Simulation summary

compound & symmetry & system & functional & remark & result & lab value \\
\hline
Cu6InSn & P-6m2 & 1 + 1 superlattice & PBEsol+D3 & - & N(E) within ~0.4 eV of E$_F$ 0.297 states/eV per atom & - \\
BaSrSe4Te2 & P21 & 2 + 2 superlattice & DFT (PBEsol) & - & conduction-band effective mass 0.27 m₀ & - \\
monoclinic HfZrNi$_2$Si$_2$Ge$_2$ & Pm, #6 & superlattice period 2 + 2 & DFT (PBEsol) & - & mean atomic volume 15.1 A^3/atom & - \\
TiNbAl2 & P4/mmm & 2 + 2 superlattice & r2SCAN meta-GGA & - & bulk modulus B 136 GPa & - \\
monoclinic CsKCAs$_2$ & Cm, #8 & superlattice period 1 + 1 & PET-OMAD-S (machine-learned potential) & - & mean atomic volume 35.3 A^3/atom & - \\
ScNi & Pm-3m & - & SevenNet-l3i5 (machine-learned potential) & - & mean atomic volume 15.8 A^3/atom & volume 15.94 Å³/atom (diffraction) \\
rhombohedral AgCu & R$\bar{3}$m, #166 & - & r2SCAN meta-GGA & - & calculated electronic band gap 0.00 eV & - \\
rhombohedral CoPdNi$_2$ & R$\bar{3}$m, #166 & - & r2SCAN meta-GGA & - & enthalpy of formation 0.06 eV atom⁻¹ & - \\
NbMoIr2Co4 & Pm & 1 + 1 superlattice & DFT (PBEsol) & - & mean atomic volume 12.5 A^3/atom & - \\
trigonal CsRbZn$_2$Sb$_2$ & P$\bar{3}$m1, #164 & - & PET-OMat-S (machine-learned potential) & - & enthalpy of formation -0.37 eV atom⁻¹ & - \\
K2CAs2 & C2/m & - & HSE06 hybrid DFT & - & directionally averaged hole effective mass (harmonic mean) 1.243 m₀ & - \\
trigonal SnPbMg$_2$Se$_2$Te$_2$ & P3m1, #156 & superlattice period 1 + 1 & DFT-LDA & doubtful: it includes the strain energy of another functional's geometry & enthalpy of formation -0.60 eV atom⁻¹ & - \\
monoclinic CuAl$_4$ & C2/m, #12 & - & DFT (PBEsol) & - & N(E) within ~0.4 eV of E$_F$ 0.358 states/eV per atom & - \\
trigonal VMoWSi$_3$C$_6$ & P3m1, #156 & superlattice period 1 + 1 & HSE06 hybrid DFT & doubtful: it includes the strain energy of another functional's geometry & enthalpy of formation 0.20 eV atom⁻¹ & - \\
NbMoB4 & P6/mmm & 1 + 1 superlattice & PET-OMAD-S (machine-learned potential) & - & mean atomic volume 8.8 A^3/atom & - \\
tetragonal Ti$_2$ZnCdMg$_4$ & P4/mmm, #123 & superlattice period 2 + 2 & DFT-LDA & - & N(E) within ~0.4 eV of E$_F$ 0.890 states/eV per atom & - \\
HfTiO & P2/c & 2 + 2 superlattice & SevenNet-0 (machine-learned potential) & - & enthalpy of formation -1.87 eV atom⁻¹ & - \\
orthorhombic Ba$_2$Sr$_2$Hg$_3$Ga & Pmm2, #25 & superlattice period 1 + 1 & DFT (PBEsol) & - & mean atomic volume 33.3 A^3/atom & - \\
InSb$_2$Te$_4$ & - & two-dimensional (2D) nanosheet, bilayer, 0° twist, Te atop Te & r2SCAN+D3(BJ) & - & binding energy per unit area between the two layers 0.205 J/m^2 & - \\
monoclinic MoWPt$_4$Pd$_4$ & P2$_1$/m, #11 & superlattice period 2 + 2 & r2SCAN meta-GGA & - & W–neighbour distance averaged over the 12 closest atoms 2.758 angstrom; Mo–neighbour distance averaged over the 12 closest atoms 2.761 angstrom & - \\
Sc2HfZrN4 & P4/mmm & 2 + 2 superlattice & DFT (PBEsol) & - & calculated electronic band gap 0.00 eV & - \\
orthorhombic Sc$_2$AgMg & Cmcm, #63 & - & rMS-RPBEl & - & N(E) within ~0.4 eV of E$_F$ 0.859 states/eV per atom & - \\
NpO2F2 & - & sheet & rev-vdW-DF2 & - & largest local spin magnetic moment μ$_{spin}$ 1.089 Bohr magnetons & - \\
tetragonal SnSiC & I$\bar{4}$m2, #119 & - & vdW-DF2 & - & N(E) within ~0.4 eV of E$_F$ 0.353 states/eV per atom & - \\
InSn & P-3m1 & 4 + 4 superlattice & DFT (PBEsol) & - & N(E) within ~0.4 eV of E$_F$ 0.522 states/eV per atom & - \\
tetragonal Th2CuAgAs2O2 & P-4m2 & - & DFT (PBEsol) & - & spectral reflectance at 589 nm 47.14 %; optical constant n at 589 nm 4.566; imaginary refractive index (589 nm) 1.890; optical constant n at 193 nm 2.209; imaginary refractive index (193 nm) 1.855 & - \\
cubic W$_3$Sn & Pm$\bar{3}$n, #223 & - & AM05 & - & N(E) within ~0.4 eV of E$_F$ 0.500 states/eV per atom & - \\
Ba2La4FeCo & R3m & 1 + 1 superlattice & r2SCAN meta-GGA & - & enthalpy of formation 0.20 eV atom⁻¹ & - \\
rhombohedral Mg$_2$PdCu$_3$ & R$\bar{3}$m, #166 & - & MN12-SX & - & calculated electronic band gap 0.00 eV & - \\
orthorhombic NbGeO$_4$ & Cmmm, #65 & superlattice period 1 + 1 & HSE06 hybrid DFT & doubtful: it includes the strain energy of another functional's geometry & enthalpy of formation -2.20 eV atom⁻¹ & - \\
tetragonal TaPd$_2$Ni & I4/mmm, #139 & - & SevenNet-0 (machine-learned potential) & - & mean atomic volume 14.6 A^3/atom & - \\
tetragonal Pt$_3$Mg$_2$In & P4/mmm, #123 & - & PET-OMat-S (machine-learned potential) & - & C$_{11}$ 136.5 GPa; C$_{12}$ 140.1 GPa; C$_{13}$ 95.20 GPa; C$_{33}$ 225.2 GPa; C$_{44}$ 61.46 GPa; maximum zone-centre vibrational frequency of the computational cell 329.2 cm-1 & - \\